| formula | space group | case | functional | remark | result | observed |
|---|---|---|---|---|---|---|
| orthorhombic scandium lanthanum silicide ScLaSi₂ | Amm2 | - | BLYP | - | E_form -0.6 eV/atom | - |
| InGaTe3 | Cmc21 | - | HSE06+D3(BJ) | without LO-TO splitting | highest-frequency Γ mode without LO–TO splitting 243 cm⁻¹ | - |
| monoclinic Y₆Ge₃Se₂S | C2/m | +1.5% biaxial strain parallel to (001) | HSE06 | - | atomic volume 25 Å³ per atom | - |
| cubic LiZrIrSn intermetallic | F4̄3m | - | DD-PBE0 | - | calculated lowest direct band-gap energy E_dir 2.267 eV | - |
| hexagonal zinc telluride | P6₃mc | +2.25% [0001]/[11̄00] shear strain | GGA-PBEsol | without LO-TO splitting | highest-frequency Γ mode without LO–TO splitting 184 cm⁻¹ | unstrained ZnTe (zinc blende, F-43m): highest zone-centre phonon 177 cm⁻¹ (single crystal, 300 K, off-resonance Raman) |
| Cs2GeS3 | C2/m | - | r²SCAN | - | effective mass of electrons 1.69 m₀ | - |
| tetragonal AgGaGeSe₄ | I4̄ | - | r²SCAN | - | mass density 5.266 g cm⁻³; mean nearest-neighbor separation 2.426 Å; unit-cell edge length a 5.834 Å; lattice parameter c 10.49 Å; mean distance d_avg of the 4 nearest atoms from the Ga site 2.430 Å | AgGaGeSe4 (tetragonal, I-42d): density 5.389 g/cm³ (calculated from X-ray cell) |
| orthorhombic magnesium cadmium zinc sulfide Mg₂Cd₃ZnS₆ | C222 | - | GLLB-SC | - | harmonic average of the effective mass of holes over crystal directions 0.567 m₀ | - |
| monoclinic strontium lead sulfide SrPb₅S₆ | C2/m | under 1.5 GPa | HSE06 | - | calculated lowest direct band-gap energy E_dir 1.466 eV | - |
| trigonal Rb₃ClI₂ | P3̄m1 | - | r2SCANh | - | calculated lowest direct band-gap energy E_dir 4.904 eV | - |
| MoPt2Al | P4/mmm | - | EAM (force field) | - | lowest zone-center optical phonon frequency (negative if imaginary) 66.40 cm⁻¹ | - |
| CuGa3P2Te2 | P-4m2 | on the lattice of CuIn3P2Te2 | PBEsol+D3(BJ) | - | calculated energy band gap 0.0 eV | - |
| rhombohedral SnGeBi₂S₅ | R3m | - | r2SCAN+rVV10 | without LO-TO splitting | highest-frequency Γ mode without LO–TO splitting 279 cm⁻¹ | - |
| orthorhombic In₄GaP₄Sb | Imm2 | - | HSE06 | - | calculated energy band gap 0.8 eV | - |
| monoclinic hafnium titanium ruthenium nitride Hf₂TiRuN₄ | P2/m | - | GGA-PBEsol | - | electronic DOS in a window of about ±0.2 eV centered on the Fermi energy 0.689 states/eV per atom; modulus of rigidity (Hill average) 120.0 GPa; polycrystalline Young's modulus (Hill) 315.3 GPa; Voigt-Reuss-Hill Poisson ratio ν_VRH 0.313; longitudinal acoustic velocity (polycrystalline average) 6.292 km/s; polycrystalline shear wave velocity 3.281 km/s | - |
| tetragonal LaRuNAs | P4/nmm | - | BEEF-vdW | - | atomic volume 18 Å³ per atom | - |